As measured, unstrained Ca2ZnN2 (I4/mmm) has a volume of 16.26 Å³/atom (diffraction). According to PET-MAD-S 1.6 (machine-learned potential), Ca2ZnN2 (I4/mmm) (-1.2% uniaxial strain along [110]) has an average volume per atom of 15.8 Å3/atom.
At the DFT (r2SCAN) level, hexagonal AlC2MoTi2 (P6_3mc, no. 186) shows an average volume per atom of 12.4 Å3/atom.
Experimentally, SiC (F-43m) has a volume of 10.35 Å³/atom (diffraction). At the DFT (LDA) level, 3C-silicon carbide shows an average volume per atom of 10.1 Å3/atom.
At the revPBE level, orthorhombic NbO8Ru3 (Cmmm, no. 65) shows an average volume per atom of 11.2 Å3/atom.
At the PBE+D3 level, rhombohedral AlZn (R-3m, no. 166) (+1% (0001) biaxial strain) shows an average volume per atom of 15.4 Å3/atom.
According to DFT (PBE), orthorhombic MoO9W2 (Cmmm, no. 65) has an average volume per atom of 15.3 Å3/atom.
According to PET-OMAD-S (machine-learned potential), orthorhombic HgIPZn (Pmm2, no. 25) (-1% (001) biaxial strain) has an average volume per atom of 27.7 Å3/atom.
When unstrained VOCl (Pmmn) is measured, the volume is 16.44 Å³/atom (diffraction). At the SevenNet-0+D3(BJ) (machine-learned potential) level, VOCl (Pmmn) (+2.25% biaxial strain in the (001) plane) shows an average volume per atom of 16.9 Å3/atom.